Task: estimate the HSE result for InGeTe2 [R-3m] (+3% biaxial strain in the (0001) plane) (remark: without LO-TO splitting).
Answer: maximum zone-center phonon frequency (no LO-TO splitting) 141 1/cm

Q: What does HSE give for MgInBr₂Cl [#123]?
A: The calculated VBM–CBM gap is 3.56 eV.

Task: estimate the r²SCAN result for HfTiAuCu [#99].
Answer: V/N 16.7 Å³/atom

Q: What does HISS+SOC give for NbMo₂ [#63] (at p = 2 GPa)?
A: The V/N is 16.0 Å³/atom.

Task: estimate the DFT-LDA result for A15 Mo₃Ir.
Answer: V/N 14.9 Å³/atom

Task: estimate the r²SCAN result for ZrCu₂Si₂ [#139].
Answer: calculated VBM–CBM gap 0.00 eV

Task: estimate the HISS result for TlSiS3 [P-31m] (+0.5% biaxial strain in the (0001) plane).
Answer: calculated lowest direct band-gap energy E_dir 1.916 eV

Task: estimate the HSE result for Na₂Li₂SnO₄ [#12] (remark: doubtful).
Answer: mh* (harmonic average over directions) 1.700 mₑ

Task: estimate the PET-OMat-S (machine-learned potential) result for PdO₂F [#20] (using the NiO₂F cell parameters).
Answer: minimum optical phonon frequency ω_min at the Γ point (imaginary modes negative) 119.8 1/cm

Task: estimate the GGA-PBEsol result for BaMnNiSbAs [C2221].
Answer: density of electronic states g(E) within roughly 0.4 eV on either side of the Fermi level 0.682 states/eV per atom, spin polarisation in the vicinity of the Fermi level 7.66 %, Hill shear modulus 23.48 GPa, Young's modulus (Voigt–Reuss–Hill average) 62.02 GPa, highest Γ-point phonon frequency of the simulation cell 268.8 1/cm and largest local magnetic moment (spin contribution) 3.029 μ_B

Task: estimate the r²SCAN result for ZrMo2O8 [C2/c] (+2% uniaxial strain along [100]).
Answer: V/N 13.1 Å³/atom
Experimentally, unstrained ZrMo2O8 (C2/c) has a volume of 13.00 Å³/atom (diffraction).

Q: What does r²SCAN give for Sr₃NbSn₂O₉ [#164]?
A: The V/N is 13.5 Å³/atom.

Q: What does r²SCAN give for MoSiC2 [Pmn21]?
A: The heat of formation is 0.26 eV per atom.

Q: What does M06-SX give for B2 PdIn (+2% (111) biaxial strain)?
A: The calculated VBM–CBM gap is 0.00 eV.
In the lab, unstrained PdIn (B2, Pm-3m) shows a band gap of 0 eV (a metal, no gap).

Q: What does HSE give for Hf3TaNi2 [Fmm2]?
A: The V/N is 17.1 Å³/atom.

Task: estimate the r²SCAN result for YCrF₆ [#148] (using the BiCrF₆ cell parameters).
Answer: average nearest-neighbour interatomic distance 1.943 angstrom and average Y-site bond length (6 nearest neighbors) 2.182 angstrom

Q: What does r²SCAN give for Hf₂ZrTaN₄ [#156]?
A: The ab-plane electron-phonon resistivity at 300 K is 112.5 uOhm cm, the phonon-limited resistivity along the c axis at 300 K is 17.42 uOhm cm, the electron-phonon coupling parameter is 0.583 and the electron mean free path λ (300 K) is 4.634 nm.

Q: What does PET-MAD-S 1.6 (machine-learned potential) give for Cs₄AuIBrCl [#10]?
A: The Hill shear modulus is 5.31 GPa, the Young's modulus (Voigt–Reuss–Hill average) is 13.73 GPa, the highest Γ-point phonon frequency of the simulation cell is 106.6 1/cm, the ν (Hill average) is 0.292, the polycrystalline P-wave velocity is 2.097 km s⁻¹ and the vt (polycrystal) is 1.136 km s⁻¹.

Q: What does HISS+SOC give for SrAu₂O₄ [#88] (using the BaAu₂O₄ cell parameters)?
A: The calculated VBM–CBM gap is 3.96 eV.

Task: estimate the GGA-PBEsol result for HfPdCu [#129] (remark: without LO-TO splitting).
Answer: maximum zone-center phonon frequency (no LO-TO splitting) 205 1/cm

Q: What does DFT-LDA give for MnAg₂AuS₄ [#121]?
A: The magnetic moment is 0.21 μ_B/atom.

Q: What does HISS give for ZnO [F-43m]?
A: The calculated lowest direct band-gap energy E_dir is 3.348 eV.
In experiments on ZnO (F-43m), the band gap is 3.27 eV (zinc blende).

Task: estimate the r²SCAN result for RuZn₂ [#123] (remark: doubtful).
Answer: density of electronic states g(E) within roughly 0.2 eV on either side of the Fermi level 0.546 states/eV per atom and mean Fermi speed 3.928 10⁵ m/s

Task: estimate the EAM (force field) result for PtAgCu [#156].
Answer: Hill shear modulus 50.65 GPa, Young's modulus (Voigt–Reuss–Hill average) 136.3 GPa, elastic stiffness coefficient c11 256.1 GPa, elastic stiffness coefficient c12 131.8 GPa, elastic stiffness coefficient c13 88.06 GPa and elastic stiffness coefficient c33 213.5 GPa

Task: estimate the HSE result for PbMg₄Te₂SSe₂ [#8] (remark: doubtful: it includes the strain energy of another functional's geometry).
Answer: PbMg₄S₃Se₂–PbMg₄Te₃Se₂ mixing energy (C2/m endmembers as reference) 25.51 meV/atom

Task: estimate the SevenNet-l3i5+D3(BJ) (machine-learned potential) result for HgZnSeTe [#160].
Answer: Hill shear modulus 13.95 GPa, Young's modulus (Voigt–Reuss–Hill average) 38.22 GPa, elastic stiffness coefficient c11 72.14 GPa, elastic stiffness coefficient c12 39.29 GPa, elastic stiffness coefficient c13 34.17 GPa and elastic stiffness coefficient c33 81.22 GPa

Task: estimate the DFT-LDA result for Cd₄Zn₂STe₅ [#156] (remark: doubtful: the gap is so narrow that the bands may be crossed or inverted).
Answer: calculated VBM–CBM gap 0.04 eV

Q: What does GGA-PBEsol give for Ag2B2SeTe3 [C2]?
A: The minimum optical phonon frequency ω_min at the Γ point (imaginary modes negative) is 32.45 1/cm.

Q: What does GGA-PBEsol give for BaSrMgMoO6 [F-43m]?
A: The V/N is 12.6 Å³/atom.

Q: What does GGA-PBEsol give for NbNi2 [Immm] (+3.6% biaxial strain in the (001) plane, other dimensions held) (remark: without LO-TO splitting)?
A: The maximum zone-center phonon frequency (no LO-TO splitting) is 215 1/cm.

Task: estimate the HISS result for TaO [R-3m] (at 4 GPa).
Answer: calculated VBM–CBM gap 0.00 eV

Task: estimate the WC result for BaSr₃AsBiO [#107] (remark: doubtful: it includes the strain energy of another functional's geometry).
Answer: Sr₄AsBiO–Ba₄AsBiO mixing energy (I4mm endmembers as reference) -12.14 meV/atom